Simulation summary

| compound | space group | case | functional | remark | result | experiment |
|---|---|---|---|---|---|---|
| Cd₂Mg₂STe₃(010) surface | Cm | 11.1 Å film | TASK | - | electron affinity 2.66 eV | - |
| RuLa₂Si(11-20) surface | R3m | 6.3 Å film | optB88-vdW | - | work function 3.19 eV | - |
| Fe₈Mn(100) surface | I4/mmm | 8.4 Å film | r²SCAN | - | net magnetic moment 2.73 μB per atom | - |
| KHBr₂(100) surface | I4/mcm | 3.6 Å film | r²SCAN | - | surface energy 0.16 J/m² | - |
| Ta₂ZrC₃(010) surface | C2/c | 14.3 Å film | HSE | - | work function 3.18 eV | - |
| IrNi2Ge | P4/mmm | neutral H interstitial, 32-atom cell | BEEF-vdW | - | density of states within about 0.4 eV of the Fermi level 0.809 states/eV per atom | - |
| NbTiSi(10-10) surface | P-62m | 17.6 Å film | PET-MAD-S 1.6 (machine-learned potential) | - | surface energy 2.60 J/m² | - |
| In₅As₃PSb | P1 | - | MACE-MPA-0 (machine-learned potential) | - | longitudinal speed of sound in a polycrystal 3.864 km/s; transverse speed of sound in a polycrystal 1.972 km/s; elastic Debye temperature 211.4 K | - |
| Zn₃Fe₃Sc₆B₂C | C2/m | - | r²SCAN | - | density 4.632 g/cm³; mean distance to the nearest neighbour 2.248 Å; lattice constant a 9.897 Å; lattice constant b 6.558 Å; lattice constant c 7.529 Å; β of the conventional cell 101.9 ° | - |
| Tb2NiAs2 | P63/mmc | - | PBEsol+DMFT | - | largest lasting moment of a d shell in the paramagnet 0.029 μB; largest instantaneous moment of a d shell 0.962 μB | - |
| Ti2C | P-3m1 | (11-20) surface, 9.1 Å film | rev-vdW-DF2 | - | work function 3.53 eV | - |
| In₃P₂As(10-10) surface | P6₃mc | 7.3 Å film | HSE | - | computed band gap 1.71 eV | - |
| Zn₂IrMg | I-4m2 | - | TM | - | density of states within about 0.2 eV of the Fermi level 0.353 states/eV per atom; mean Fermi velocity 6.461 10⁵ m/s | - |
| LaWB4 | Cmmm | - | GGA-PBEsol | - | density of states within about 0.4 eV of the Fermi level 0.148 states/eV per atom | - |
| wolframite-type MgMoO4 | P2/c | Se substituting for Mo, 1 in 4 | GGA-PBEsol | - | computed widest gap near the Fermi level 2.113 eV; computed gap between filled and empty levels 2.113 eV | undoped MgMoO4 (C2/m): band gap = 4.97 eV (single crystal, optical absorption edge) |
| Co₇Zr₄Ge₆ | Im-3m | Ga_Co (6-fold site), 1 in 14 | HSE | - | density of states within about 0.4 eV of the Fermi level 0.511 states/eV per atom | - |
| HBiSe₂O₆ | - | neutral V_O (site 5 of 6) in a sheet, 30-atom cell, from the pure elements | MACE-MPA-0 (machine-learned potential) | - | formation energy 2.13 eV | - |
| NiCuP | F-43m | Co_Ni, 1 in 8 | GGA-PBEsol | - | density of states within about 0.4 eV of the Fermi level 0.601 states/eV per atom | - |
| BiAu₃Ca₂ | P6/mmm | Mg_Ca (next to 12 Au and 2 Ca), 1 in 12 | GGA-PBEsol | - | substitution energy 1.52 eV | - |
| CoI₃ | R-3 | nanosheet, 1 layer | GGA-PBEsol | doubtful | mean electron effective mass 6.10 electron masses | - |
| Bi₃ScO₆ | P2₁/c | - | r2SCAN0 | - | computed widest gap near the Fermi level 4.391 eV; computed gap between filled and empty levels 4.391 eV | - |
| ZnSb₂(100) surface | P2₁/c | 9.8 Å film | HSE | - | surface energy 0.25 J/m² | - |
| Zr4AlAs | P4/mcc | neutral As vacancy, 24-atom cell, from the pure elements | r²SCAN | - | formation energy 3.50 eV | - |
| Zn₃Cd₅Se₂Te₆ | R3m | - | HSE | - | computed widest gap near the Fermi level 1.008 eV; computed gap between filled and empty levels 1.008 eV | - |
| InSc₂YN | P2/m | Ti_Sc, 1 in 12 | r2SCAN+SOC | - | density of states within about 0.4 eV of the Fermi level 0.517 states/eV per atom | - |
| chalcopyrite CuBSe₂ | - | Ti_Cu, 1 in 8 | r²SCAN | - | lattice constant a 5.348 Å; lattice constant c 9.629 Å; mean distance from the doped site to its 4 nearest neighbours 2.487 Å; change in volume per atom 1.751 % | - |
| As4SeS3Br4 | Cm | - | r2SCAN+D3(BJ) | - | hole mass (harmonic mean over directions) 1.641 m_e | - |
| ZnAgAu₂ | - | slab cut parallel to the (110) plane, about 10 Å thick, with Cu for the outermost Ag | GGA-PBEsol | doubtful | density of states within about 0.2 eV of the Fermi level 0.233 states/eV per atom | - |
| AlAg₅(11-20) surface | P-3m1 | 8.7 Å film | r2SCAN+SOC | doubtful | density of states within about 0.2 eV of the Fermi level 0.363 states/eV per atom | - |
| SnPbSTe(010) surface | P2₁/m | 8.6 Å film | TASK | - | electron affinity 2.79 eV | - |
| Sc3SnO | Pm-3m | H substituting for O, 1 in 8 | AM05 | - | density of states within about 0.4 eV of the Fermi level 0.895 states/eV per atom | - |
| alpha-PbO2-type SnO₂ | Pbcn | B_Sn, 1 in 8 | r²SCAN | - | substitution energy 2.74 eV | - |